Computed values

Crystal, Symmetry, System, Functional, Remark, Result, experiment
B₂NAs, "Pm, #6", +1.5% shear deformation between [001] and [010], GFN1-xTB (tight binding), -, calculated band gap Eg 0.00 eV, -
hafnium titanium vanadium nitride (HfTiVN₃), "C2/m, #12", -, LAK, doubtful: it includes the strain energy of another functional's geometry, formation energy -1.63 eV atom⁻¹, -
BaNi₂AsSb, "I4mm, #107", -, MACE-MPA-0 (machine-learned potential), -, mean atomic volume 22.0 Å^3/atom, -
Be₅S₄Se, "I4̄m2, #119", -, LDA, -, bulk modulus B0 103 GPa, -
LiI, Fm-3m, at 3 GPa, PET-OMat-S (machine-learned potential), -, mean atomic volume 24.2 Å^3/atom, LiI (Fm-3m) at ambient pressure: volume 27.00 Å³/atom (diffraction)
MnFePd3Ni3, P-4m2, -1% biaxial strain in the (001) plane, PET-OMat-S (machine-learned potential), -, strain energy per atom 1.772 meV atom⁻¹; average in-plane stress (σxx + σyy)/2 (tensile > 0) -2.233 GPa, -
ZrSi2O6, C222, at 12 GPa, PBEsol, -, calculated minimum vertical band gap 4.354 eV, -
perovskite cesium calcium fluoride, -, +3% biaxial strain parallel to (001), PBE, -, density 3.793 g/cc; nearest-neighbor distance averaged over all atoms 2.501 angstrom; d_min(F–first shell) 2.259 angstrom; longest F bond length in the first coordination shell 2.360 angstrom; perpendicular strain ε⊥ along the (001) normal -1.434 %, -
GaGeInO₄, "R3m, #160", -, LDA, -, mean atomic volume 12.6 Å^3/atom, -
copper tantalum niobium oxide (Cu₂TaNbO₆), "R3̄, #148", -, MACE-MPA-0 (machine-learned potential), -, "arithmetic mean of the Voigt and Reuss shear moduli 64.78 GPa; Young's modulus E in the Hill approximation 175.3 GPa; Poisson's ratio from the Hill-averaged bulk and shear moduli 0.353; longitudinal sound speed in the polycrystalline material 6.302 km s⁻¹; speed of sound (shear waves, polycrystal) 3.001 km s⁻¹; θD^el 445.6 K", -
copper metasilicate, "Pmn2₁, #31", P = 2 GPa, r2SCAN, -, a-axis length 2.827 angstrom; lattice parameter c 9.465 angstrom; density 4.013 g/cc; nearest-neighbor distance averaged over all atoms 1.652 angstrom, -
tin hafnium zirconium oxide (Sn₂HfZrO₆), "P4/mmm, #123", -, LDA, doubtful, directional harmonic mean hole mass ⟨1/mh*⟩⁻¹ 0.375 m0, -
gallium aluminum nitride (GaAl₃N₄), "Cm, #8", -, HSE06@PBE, -, calculated band gap Eg 4.85 eV, "GaAl3N4 (alloy, P63mc): band gap 5.2 eV (film, doped, 295 K, photoluminescence)"
silver, -, -, PBEsol, -, bulk modulus B0 116 GPa, "bulk modulus 101 GPa (fcc, 298 K)"
calcium germanide (CaGe), "Cmcm, #63", -, PET-OMat-S (machine-learned potential), without LO-TO splitting, highest Γ-point phonon frequency 217 1/cm, -
perovskite strontium cobaltite, -, -, PBE, -, D(E) averaged from about 0.2 eV below to about 0.2 eV above EF 0.683 states/eV per atom; spin polarisation of the electronic states near the Fermi level -73.70 %; max. atomic spin moment ms 1.847 μ_B, "ordered moment 2.5 μB (cubic perovskite, single crystal, for Co, high-pressure synthesis)"
indium gallium aluminum nitride (In₃Ga₂AlN₆), "Cm, #8", -, PBE+D3, -, electron band mass 0.11 m0, -
zirconium silicon sulfide, "P4/nmm, #129", -0.5% biaxial strain parallel to (001), MACE-MPA-0 (machine-learned potential), -, strain energy per atom 0.972 meV atom⁻¹; average in-plane stress (σxx + σyy)/2 (tensile > 0) -1.847 GPa, -
VMnFe4, P-6m2, -, MACE-MPA-0 (machine-learned potential), -, bulk modulus B0 122 GPa, -
aluminum antimonide, -, -, PET-MAD-S 1.6+D3(BJ) (machine-learned potential), -, bulk modulus B0 52 GPa, bulk modulus 58 GPa (zincblende)
Li3Bi, P63/mmc, -1.6% uniaxial strain along [0001], GW (G₀W₀@PBE), -, calculated band gap Eg 0.85 eV, unstrained Li3Bi (Fm-3m): band gap 0.7 eV (thermal gap)
CrTiCN, P4/mmm, "-3% uniaxial strain along [100], other dimensions held", PET-OMat-S (machine-learned potential), not the ground state, strain energy per atom 9.238 meV atom⁻¹; tension-positive uniaxial stress -10.91 GPa, -
In₂AlP₂As, "P3m1, #156", -3% biaxial strain parallel to (0001), LDA, -, directional harmonic mean hole mass ⟨1/mh*⟩⁻¹ 0.161 m0, -
Fe6PbO8, I4/mmm, -, PBE+U, -, a-axis length 6.846 angstrom; lattice parameter c 9.659 angstrom, -
magnesium copper tin hydride (MgCuSn₂H₆), "Amm2, #38", -, PBE, -, mean atomic volume 14.2 Å^3/atom, -
strontium manganese oxide (Sr₂Mn₂O₅), "P4/mmm, #123", in the ferromagnetic phase, LAK, doubtful: it includes the strain energy of another functional's geometry, formation energy -2.62 eV atom⁻¹, -
Co3Pt, Pm-3m, at 5 GPa, PBEsol, -, a-axis length 3.581 angstrom; density 13.45 g/cc; nearest-neighbor distance averaged over all atoms 2.532 angstrom; d_min(Pt–first shell) 2.532 angstrom; longest Pt bond length in the first coordination shell 2.532 angstrom; volume change -1.954 %, Co3Pt (Pm-3m) at ambient pressure: a = 3.664 Å
Pb₂SeTe, "R3̄m, #166", -1% biaxial strain parallel to (0001), GFN1-xTB (tight binding), -, strain energy per atom 1.366 meV atom⁻¹; average in-plane stress (σxx + σyy)/2 (tensile > 0) -0.803 GPa, -
lithium bismuth selenide (LiBi₆Se₈), "R3̄, #148", constrained to the LiMo₆Se₈ lattice, PBEsol, -, nearest-neighbor distance averaged over all atoms 2.510 angstrom; average Bi-site bond length (9 nearest neighbors) 3.073 angstrom, -
TiHf₂SiO₈, "Pm, #6", -, WC, -, mean atomic volume 10.7 Å^3/atom, -
gallium telluride, -, free-standing 2D crystal, PBEsol, -, electron band mass 0.27 m0, -
tantalum niobium nitride (Ta₂Nb₃N₅), "P6̄m2, #187", -0.75% biaxial strain parallel to (0001), PBE, -, a-axis length 2.935 angstrom; lattice parameter c 14.48 angstrom; density 10.92 g/cc; nearest-neighbor distance averaged over all atoms 2.226 angstrom; d_min(Nb–first shell) 2.228 angstrom; longest Nb bond length in the first coordination shell 2.236 angstrom, -